Computed values

We ran PBE0+D3(BJ)-ATM on anatase (titania) and found that its calculated direct gap E$_g$,dir is 4.740 eV. Experiment gives it a smallest direct gap of 3.5 eV (anatase).
When an atomically thin sheet of SnSe (tin monoselenide) (-2% biaxial strain in its plane) is calculated with PBE, the calculated direct gap E$_g$,dir is 0.869 eV.
We ran WC on zinc-blende CdTe [F-43m] (-4.5% uniaxial strain along [111]) and found that its calculated direct gap E$_g$,dir is 0.532 eV. Experiment gives unstrained CdTe (F-43m) a band gap of 1.56 eV (bulk).
We ran PBE on an atomically thin sheet of Bi$_4$SeTe$_5$ (+3.6% uniaxial strain in its plane, at right angles to a shortest lattice vector, other dimensions held) and found that its calculated direct gap E$_g$,dir is 1.066 eV.
When an atomically thin sheet of SnGeTe$_2$ is calculated with LDA, the calculated direct gap E$_g$,dir is 0.737 eV.
When ZnSnO3 [R32] is calculated with r²SCAN+rVV10, the calculated direct gap E$_g$,dir is 1.862 eV. When ZnSnO3 (R-3) is measured, the optical gap is 3.7 eV (at an unstated temperature, by optical absorption).
We ran HSE06@PBE on MgZn$_3$O$_4$ [#156] (-0.5% biaxial strain in the (0001) plane) and found that its calculated direct gap E$_g$,dir is 2.879 eV. When Mg0.25Zn0.75O (alloy, wurtzite, P63mc) is measured, the band gap is 3.8 eV (film, 300 K, optical absorption).
We ran WC on Na$_2$AuClBr$_2$ [#156] and found that its calculated direct gap E$_g$,dir is 1.117 eV.
We ran r²SCAN+rVV10 on Hf$_2$ZrS$_6$ [#12] and found that its calculated direct gap E$_g$,dir is 1.274 eV.
We ran PBE on tetragonal PTO (-1.5% uniaxial strain along [001]) (remark: doubtful: it relaxed to a cell whose proportions differ from the given one's by over 8%) and found that its calculated direct gap E$_g$,dir is 2.894 eV.
We ran HSE06 on AgTaO$_3$ (silver tantalate) [#167] (+1.5% uniaxial strain along [0001]) and found that its calculated direct gap E$_g$,dir is 3.225 eV.
When In$_4$SiGe$_3$O$_{14}$ [#166] (-2% uniaxial strain along [1-100]) is calculated with r²SCAN, the calculated direct gap E$_g$,dir is 1.808 eV.
We ran GFN1-xTB (tight binding) on SnSi4C5 [R3m] (+2.4% biaxial strain in the (10-10) plane, other dimensions held) and found that its calculated direct gap E$_g$,dir is 2.614 eV.
When zinc-blende SiGe [F-43m] (-0.75% biaxial strain in the (001) plane) is calculated with PBE0@PBE, the calculated direct gap E$_g$,dir is 3.252 eV.
When InAlS$_3$ [#161] is calculated with PBE0@PBE, the calculated direct gap E$_g$,dir is 3.121 eV.
When ScIn$_2$AlO$_6$ [#146] is calculated with PBE0, the calculated direct gap E$_g$,dir is 4.996 eV.